Simulation summary

| compound | space group | system | method | remark | result | measured |
|---|---|---|---|---|---|---|
| monoclinic GeSi2 | Cm | uniaxially strained by +1.5% along [001], zero transverse strain | DFT (PBE) | - | hole effective mass (harmonic mean over directions) 0.169 m0; strain-induced change in total energy 2.193 meV per atom; σ (uniaxial, tension positive) 2.159 GPa | - |
| monoclinic Mn2CoPO7 | Cm | - | PBE+U | - | cell volume per atom 11.7 Å3/atom | - |
| SbInSe2Te | - | two-dimensional (2D) nanosheet, ε_biax = +1% in plane | HSE06@PBE | doubtful | electron affinity χ 4.82 eV | - |
| orthorhombic nickel germanide (NiGe) | Pmmn | - | DFT (r2SCAN) | - | average DOS within approximately ±0.2 eV of the Fermi level 0.303 states/eV per atom; average Fermi velocity 5.998 10⁵ m/s | - |
| trigonal Ge11C | P3m1 | under biaxial strain of +0.8% in the (0001) plane | DFT (r2SCAN) | - | cell volume per atom 21.4 Å3/atom | - |
| cubic lithium molybdenum oxide (LiMo2O4) | Fd-3m | - | DFT (PBEsol) | - | cell length a 8.285 angstrom; volumetric mass density 6.141 g/cm3; ⟨dNN⟩ 1.876 angstrom | - |
| orthorhombic InS | Pnnm | -0.75% biaxial strain in the (001) plane | DFT (PBEsol) | - | cell volume per atom 22.8 Å3/atom | unstrained InS (Pnnm): volume = 23.29 Å³/atom (diffraction) |
| t-ZrO2 | - | under biaxial strain of +1.5% in the (001) plane | DFT (PBE) | - | relative change in the (001) interplanar spacing -0.567 % | - |
| hexagonal molybdenum niobium nitride (MoNb5N6) | P-6m2 | - | PET-OMat-S (machine-learned potential) | - | VRH shear modulus G 169.2 GPa; E_Hill 431.6 GPa; C11 531.0 GPa; C12 229.3 GPa; C13 193.1 GPa; C33 595.4 GPa | - |
| orthorhombic europium aluminum germanide (EuAl2Ge) | Pnma | - | PBE+U | - | largest local spin magnetic moment μ_spin 6.720 μB | - |
| indium antimonide (InSb) | - | - | PET-OMat-S (machine-learned potential) | - | VRH shear modulus G 16.38 GPa; E_Hill 42.89 GPa; C11 50.18 GPa; C12 31.24 GPa; C44 23.63 GPa | shear modulus = 22.1 GPa (isotropic average of measured elastic constants), Young's modulus = 61.9 GPa (zincblende, isotropic polycrystal average), C11 = 67 GPa (zincblende, single crystal, 298 K, adiabatic), C12 = 36.5 GPa (single crystal, 298 K, adiabatic), C44 = 30.2 GPa (cubic ZnS structure) |
| tetragonal calcium lanthanum telluride (CaLa2Te4) | I-42d | - | PET-MAD-S 1.6 (machine-learned potential) | - | cell volume per atom 32.7 Å3/atom | - |